First-principles data

Calculations on trigonal HfTiSi<sub>2</sub>C<sub>4</sub> in P3m1, no. 156 (+3% biaxial strain in the (0001) plane) with DFT-PBE yield a volume of 13.1 Å³/atom.
Calculations on trigonal HfSSe in P3m1, no. 156 with MACE-MPA-0+D3(BJ) (machine-learned potential) yield a volume of 22.7 Å³/atom.
Calculations on tetragonal ZrSnSe<sub>4</sub> in P-4m2, no. 115 (at 1 GPa) with DFT (LDA) yield a volume of 23.7 Å³/atom.
Calculations on rhombohedral Pb<sub>2</sub>TeS in R-3m, no. 166 with PET-MAD-S 1.6 (machine-learned potential) yield a volume of 30.8 Å³/atom.
With PBE+D3(BJ), we obtain for rhombohedral BiSb<sub>3</sub>Se<sub>2</sub>Te<sub>4</sub> in R3m, no. 160 (+3% biaxial strain in the (0001) plane) a volume of 30.9 Å³/atom.
Calculations on orthorhombic SrMnSiO<sub>4</sub> in P2<sub>1</sub>2<sub>1</sub>2<sub>1</sub>, no. 19 with PBE+U yield a volume of 14.2 Å³/atom.
With rigid-ion Morse (force field), we obtain for Sn2SiGeO8 in I-4 a volume of 10.5 Å³/atom.
Calculations on monoclinic lanthanum yttrium oxide (LaYO<sub>3</sub>) in Cm, no. 8 (-1% biaxial strain in the (001) plane) with DFT (LDA) yield a volume of 14.5 Å³/atom.
With SevenNet-l3i5 (machine-learned potential), we obtain for tetragonal Ca<sub>3</sub>AlNbO<sub>7</sub> in I4mm, no. 107 a volume of 12.7 Å³/atom.
When NiFe (P4/mmm) is measured, the volume is 11.49 Å³/atom (diffraction). Calculations on rhombohedral NiFe in R-3m, no. 166 with DFT-PBEsol yield a volume of 10.8 Å³/atom.
Calculations on tetragonal Pb<sub>2</sub>HfTiO<sub>6</sub> in P4/mmm, no. 123 with SevenNet-l3i5 (machine-learned potential) yield a volume of 13.5 Å³/atom.
Calculations on InB3N4 in Imm2 with PBE+D3(BJ) yield a volume of 11.5 Å³/atom.
Calculations on orthorhombic TaNbCN in Pmm2, no. 25 with DFT-PBE yield a volume of 11.3 Å³/atom.
Calculations on monoclinic Cd<sub>2</sub>TeSe in Cm, no. 8 (-3% uniaxial strain along [010]) with bond-order (force field) yield a volume of 30.3 Å³/atom.
With PBE+D3(BJ), we obtain for hexagonal WMoS<sub>2</sub>Se<sub>2</sub> in P-6m2, no. 187 a volume of 18.5 Å³/atom.
Calculations on tetragonal CsRbOs<sub>4</sub>O<sub>12</sub> in I-4m2, no. 119 (-3% biaxial strain in the (001) plane) with DFT-PBEsol yield a volume of 13.9 Å³/atom.
Calculations on Cu3Au3Sn2 in P-6m2 (+0.8% biaxial strain in the (10-10) plane) with MACE-MPA-0 (machine-learned potential) yield a volume of 17.5 Å³/atom.
Experiment gives YNbO4 (C2/c) a volume of 12.36 Å³/atom (diffraction). Calculations on monoclinic yttrium niobate (YNbO<sub>4</sub>) in P2<sub>1</sub>, no. 4 with DFT-PBEsol yield a volume of 11.8 Å³/atom.
Calculations on Si3Ge2Sn in P3m1 (+2.4% biaxial strain in the (0001) plane) with PET-OMat-S (machine-learned potential) yield a volume of 24.8 Å³/atom.
With PET-MAD-S 1.6 (machine-learned potential), we obtain for CaZn2PAs in P2/m a volume of 21.6 Å³/atom.
Calculations on monoclinic CoPd<sub>3</sub>Ge<sub>2</sub>Si<sub>2</sub> in Pm, no. 6 with DFT-PBE yield a volume of 15.0 Å³/atom.
Calculations on hexagonal Ta<sub>3</sub>C<sub>2</sub> in P6<sub>3</sub>/mmc, no. 194 with DFT-PBE yield a volume of 13.3 Å³/atom.
With rigid-ion Morse (force field), we obtain for MgZn5O6 in P31m (+2% biaxial strain in the (10-10) plane) a volume of 11.9 Å³/atom.
In the lab, CaTl (Pm-3m) shows a volume of 28.47 Å³/atom (diffraction). Calculations on CsCl-type CaTl in Pm-3m, no. 221 with DFT-r2SCAN yield a volume of 28.6 Å³/atom.
Calculations on KBiSn2O6 in P4/mmm with MACE-MPA-0 (machine-learned potential) yield a volume of 13.7 Å³/atom.
As measured, YAuIn (P-62m) has a volume of 22.24 Å³/atom (diffraction). With PET-OMat-S (machine-learned potential), we obtain for YAuIn in P-62m a volume of 23.2 Å³/atom.
With DFT-r2SCAN, we obtain for SnGe in I-4m2 a volume of 23.0 Å³/atom.
In experiments on InBi (P4/nmm), the volume is 29.88 Å³/atom (diffraction). With DFT-PBE, we obtain for InBi in P4/nmm a volume of 31.3 Å³/atom.
With PBE+D3(BJ), we obtain for monoclinic ZrMoSe<sub>2</sub>Te<sub>2</sub> in Cm, no. 8 (+2% uniaxial strain along [001]) a volume of 24.1 Å³/atom.
With DFT-PBE, we obtain for rhombohedral InAlAsSb in R3m, no. 160 a volume of 29.9 Å³/atom.
With MACE-MPA-0 (machine-learned potential), we obtain for Pd3Cu3Ge2 in R-3m (at 4 GPa) a volume of 13.7 Å³/atom.
With PET-MAD-S 1.6 (machine-learned potential), we obtain for tetragonal In<sub>5</sub>AlP<sub>6</sub> in P-4m2, no. 115 (at 6 GPa) a volume of 23.0 Å³/atom.